GGA-PBEsol predicts that calcite-type ZnCO3 (external pressure of 1.5 GPa) (remark: without LO-TO splitting) has a top zone-centre optical mode of 1409 cm⁻¹. As measured, ZnCO3 (R-3c) at ambient pressure has a highest zone-centre phonon of 1408 cm⁻¹ (powder, Raman).

HSE predicts that NbPdCu4 (F-43m) (remark: without LO-TO splitting) has a top zone-centre optical mode of 365 cm⁻¹.

HSE predicts that GaScIn2N4 (Cm) (+1% biaxial strain in the (100) plane) (remark: without LO-TO splitting) has a top zone-centre optical mode of 622 cm⁻¹.

r²SCAN gives Ga5N2Sb3 (Imm2) (remark: without LO-TO splitting) a top zone-centre optical mode of 616 cm⁻¹.

GGA-PBEsol gives BaSrAsI (R3m) (remark: without LO-TO splitting) a top zone-centre optical mode of 146 cm⁻¹.

optB88-vdW predicts that LiNi2P2 (I4/mmm) (under biaxial strain of +4.5% in the (001) plane) (remark: without LO-TO splitting) has a top zone-centre optical mode of 415 cm⁻¹.

MACE-MPA-0+D3(BJ) (machine-learned potential) gives PtSn2S5Se (P3m1) (remark: without LO-TO splitting) a top zone-centre optical mode of 347 cm⁻¹.

r²SCAN predicts that MgHg3S2Se2 (R3m) (remark: without LO-TO splitting) has a top zone-centre optical mode of 248 cm⁻¹.

PET-MAD-S 1.6+D3(BJ) (machine-learned potential) gives hexagonal perovskite Ba5Nb4O15 (remark: without LO-TO splitting) a top zone-centre optical mode of 852 cm⁻¹.

r²SCAN predicts that Ti3Mo2 (R-3m) (remark: without LO-TO splitting) has a top zone-centre optical mode of 250 cm⁻¹.

HSE predicts that LaGa4 (I4/mmm) (remark: without LO-TO splitting) has a top zone-centre optical mode of 238 cm⁻¹.

HSE gives Y3LiAl2 (P4/mmm) (in the Sc3LiAl2 lattice) (remark: without LO-TO splitting) a top zone-centre optical mode of 396 cm⁻¹.

SevenNet-l3i5 (machine-learned potential) gives HfNbV2N4 (P3m1) (remark: doubtful: it relaxed to a cell whose proportions differ from the given one's by over 8%; without LO-TO splitting) a top zone-centre optical mode of 974 cm⁻¹.

SevenNet-l3i5+D3(BJ) (machine-learned potential) gives Hf2TiS4Se2 (P3m1) (on the lattice of Hf2SnS4Se2) (remark: without LO-TO splitting) a top zone-centre optical mode of 328 cm⁻¹.

GGA-PBEsol gives Cu2In2B (Immm) (remark: without LO-TO splitting) a top zone-centre optical mode of 462 cm⁻¹.

PET-OMAD-S (machine-learned potential) predicts that ordered In2S0.5Se0.5 (C2/m) (under biaxial strain of +2% in the (001) plane, other dimensions fixed) (remark: without LO-TO splitting) has a top zone-centre optical mode of 159 cm⁻¹.

PET-OMat-S (machine-learned potential) predicts that GaAl2P2N (Imm2) (remark: without LO-TO splitting) has a top zone-centre optical mode of 513 cm⁻¹.

Stillinger-Weber (force field) gives CdHg2ZnTe4 (P-4m2) (under biaxial strain of -2% in the (110) plane) (remark: without LO-TO splitting) a top zone-centre optical mode of 260 cm⁻¹.

PET-OMat-S (machine-learned potential) gives NaInSeTe (R3m) (remark: without LO-TO splitting) a top zone-centre optical mode of 239 cm⁻¹.

vdW-DF3-opt1 predicts that L12 Pd3Sn (Pm-3m) (+2% biaxial strain in the (110) plane) (remark: without LO-TO splitting) has a top zone-centre optical mode of 212 cm⁻¹.

HSE gives Rb2In2PbSn (P4mm) (remark: without LO-TO splitting) a top zone-centre optical mode of 138 cm⁻¹.

HSEsol gives Cu2HgPbS4 (I-42m) (remark: without LO-TO splitting) a top zone-centre optical mode of 329 cm⁻¹.

HSE06+D3(BJ) gives In2Ga2SSe3 (Pm) (under biaxial strain of -1% in the (001) plane) (remark: without LO-TO splitting) a top zone-centre optical mode of 320 cm⁻¹.

GGA-PBEsol predicts that CdB2O4 (Cccm) (+1.6% strain applied along the [100] axis) (remark: without LO-TO splitting) has a top zone-centre optical mode of 1183 cm⁻¹.